{"compound": "rhombohedral Br3Cl3LuSc", "space_group": "R3", "method": "DFT-PBE", "magnetization M [μB/atom]": 0.00}
{"compound": "orthorhombic BeF4Mg", "space_group": "Cmcm", "method": "DFT-PBE", "magnetization M [μB/atom]": 0.00}
{"compound": "monoclinic F4MgO4P2", "space_group": "C2", "system": "spin polarization neglected", "method": "r²SCAN+U", "calculated density [g/cm3]": 2.31}
{"compound": "monoclinic Cl6MgRa2", "space_group": "P2_1/c", "method": "r²SCAN+rVV10", "E_form [eV per atom]": -2.72}
{"compound": "tetragonal Au3F13Rb4", "space_group": "P4/m", "method": "the learned potential PET-MAD, at its own relaxed structure and not DFT's", "volume V after geometry optimisation with a machine-learned force field [Å^3/atom]": 18.66, "formation energy from a machine learning potential at its own optimized geometries [eV per atom]": -1.944, "ML-potential decomposition energy (negative if stable, all structures relaxed with the same potential) [meV/atom]": 104}
{"compound": "triclinic AlGe2O6Rb", "space_group": "P1", "method": "DFT-HSE06", "calculated electronic band gap [eV]": 5.34}
{"compound": "hexagonal BNi4P", "space_group": "P-6", "method": "DFT-r2SCAN", "average volume per atom [Å^3/atom]": 9.6}
{"compound": "tetragonal LaOCl", "space_group": "P4/nmm", "method": "DFT-r2SCAN", "calculated Eg (direct) [eV]": 4.57}
{"compound": "trigonal MnO6OsY", "space_group": "P312", "method": "r²SCAN+U", "calculated density [g/cm3]": 6.64}
{"compound": "tetragonal BiLaOS2", "method": "DFT-HSE06", "calculated Eg (direct) [eV]": 1.21, "observed": "optical gap 1.0 eV (from a Tauc plot that assumes a direct transition, at an unstated temperature, by diffuse reflectance, on a powder)"}
{"compound": "BCuO2 delafossite", "method": "DFT-r2SCAN", "calculated Eg (direct) [eV]": 2.21}
{"compound": "CrO3", "space_group": "R3m", "method": "DFT-PBE", "E_form [eV per atom]": -1.07, "observed": "CrO3 (Ama2): formation enthalpy -589.5 kJ/mol (298.15 K)"}
{"compound": "cubic F6Fe2Rb", "space_group": "Fd-3m", "method": "r²SCAN+rVV10", "E_form [eV per atom]": -2.71}
{"compound": "hexagonal BBeMn", "space_group": "P-62m", "method": "DFT-PBE", "calculated density [g/cm3]": 5.43, "atomisation energy per atom [eV per atom]": 5.07, "total density of states (TDOS) at EF [per eV per atom]": 0.15}
{"compound": "trigonal Bi2Cu7S7", "space_group": "P3m1", "method": "DFT-r2SCAN", "calculated density [g/cm3]": 6.07, "decomposition energy (negative if stable) [meV/atom]": 51, "atomisation energy per atom [eV per atom]": 3.54, "total density of states (TDOS) at EF [per eV per atom]": 0.27}
{"compound": "triclinic Ba3O16Pb3V4", "space_group": "P1", "method": "DFT-r2SCAN", "E_form [eV per atom]": -2.60}